Simulation summary

formula  space group  case  theory  result  experiment
TaSbO5  Pm, #6  12 GPa  HSE06@PBE  calculated Eg (direct) 5.305 eV  -
antiperovskite Na3OCl  -  -  PBE+D3  V/N 18 Å³/atom  volume = 18.18 Å³/atom (diffraction)
TiBiFe2O6  R3, #146  -  GGA-PBE  highest spin moment of any atom 4.111 μ_B  -
hexagonal close-packed rhenium  -  15 GPa  r²SCAN  lattice parameter a 2.724 Å; lattice constant c 4.417 Å; crystallographic density Dx 21.78 g/cm^3; ⟨dNN⟩ 2.711 Å; shortest center-to-vertex distance in the Re coordination polyhedron 2.711 Å; largest Re–ligand distance in the first coordination shell 2.724 Å  Re (hcp, P63/mmc) at ambient pressure: a = 2.761 Å (300 K), density = 21 g/cm³ (293 K)